Calculated properties

orthorhombic Li3Mg3Ag2 (Amm2, No. 38) / DFT-PBEsol / length of lattice vector a: 4.808 Å / lattice parameter b: 5.898 Å / c-axis length: 10.17 Å
InGaNAs (R3m), (11-20) surface, 7.4 Å film / DFT-r2SCAN / theoretical lowest direct band-gap energy E_dir: 0.486 eV
(110)-oriented L10 NiPt surface, film 11.5 angstroms in thickness / DFT-PBE / E_vac − E_F: 5.3 eV
rhombohedral HfNb3C4 (R-3m, No. 166), point defect Ti(Hf), 1 of 4 replaced / DFT-r2SCAN / density of states N(E) averaged over approximately E_F ± 0.4 eV: 0.319 states/eV per atom
rhombohedral CsRb3PbCl6 (R-3c, No. 167) / PET-MAD-S 1.6+D3(BJ) (machine-learned potential) / elastic tensor component C44: 11.17 GPa / maximum zone-centre vibrational frequency of the computational cell: 210.9 cm-1 / mixing enthalpy with respect to R-3c Cs4PbCl6 and R-3c Rb4PbCl6: 10.46 meV/atom / ν_VRH: 0.298 / v_L (polycrystal): 2.768 km s⁻¹ / polycrystalline shear wave velocity: 1.485 km s⁻¹
2H-cadmium(II) iodide / HSEsol / theoretical lowest direct band-gap energy E_dir: 3.441 eV; vs lab value: CdI2 (P63mc): smallest direct gap = 3.8 eV (at an unstated temperature, by optical reflectivity, on a single crystal)
monoclinic SrNbO3 (C2/m, No. 12), point defect F(O) (4-fold site), 1 of 18 replaced / SevenNet-0 (machine-learned potential) / substitution energy E_sub: 0.9 eV
rhombohedral HfTa4Nb2C7 (R3m, No. 160) / DFT (LDA) / density of states N(E) averaged over approximately E_F ± 0.4 eV: 0.307 states/eV per atom
Hf2ZrTiO8 (Pm), neutral O vacancy (next to 1 Ti), 24-atom cell, from the pure elements / DFT-PBEsol / energy of formation: 5.8 eV
(010)-oriented orthorhombic titania surface (Pnma, No. 62), film 7.5 angstroms in thickness / DFT-PBEsol / theoretical lowest direct band-gap energy E_dir: 3.385 eV; vs lab value: bulk TiO2 (anatase, I41/amd): smallest direct gap = 3.5 eV
rhombohedral GST124 (R3m, No. 160) / DFT (LDA) / theoretical HOMO-LUMO energy gap ΔE_HL: 0.196 eV
tetragonal LaMn2Si2 (I4/mmm, No. 139) / DFT (LDA) / net magnetization: 0.7 Bohr magnetons per atom; vs lab value: saturation moment per atom = 0.616 μB (ThCr2Si2 type, powder, 4.2 K, at 20 kOe, Faraday method)
(11-20)-oriented rhombohedral Sn5S2Se3 surface (R-3m, No. 166), film 8.4 angstroms in thickness / DFT-PBE / mean distance to the closest neighbouring atom: 2.730 Å / film thickness measured between the outermost atomic centers: 6.582 Å / shortest interatomic distance: 2.653 Å
Ta3Nb3As2P4 (Cm) / DFT (LDA) (remark: doubtful: it includes the strain energy of another functional's geometry) / formation energy from the elements: -1.0 eV per atom
Mg3ZnSi4N8 (P1) / DFT-PBEsol / theoretical maximum gap around the Fermi energy: 3.691 eV / theoretical HOMO-LUMO energy gap ΔE_HL: 3.691 eV
Ag3Pt (Pm-3m), (111) surface, 6.9 Å film / DFT-PBE / E_vac − E_F: 4.8 eV